Calculated properties

Q: What does optB86b-vdW give for Hf$_{3}$Se$_{2}$ (space group No. 139)?
A: The volume per atom is 20.9 A^3/atom.

Q: What does HSE06+D3 give for Sb$_{2}$Se$_{3}$ (space group No. 62)?
A: The volume per atom is 25.6 A^3/atom.
Experiment gives Sb2Se3 (Pnma) a volume of 26.92 Å³/atom (diffraction).

Q: What does HSE06 give for MgIn$_{2}$SiN$_{4}$ (space group No. 31)?
A: The E$_{form}$ is -0.56 eV atom⁻¹.

Q: What does HSE06 give for RbZn3RhSe5 (space group R3m)?
A: The net spin moment is 0.00 Bohr magnetons per atom.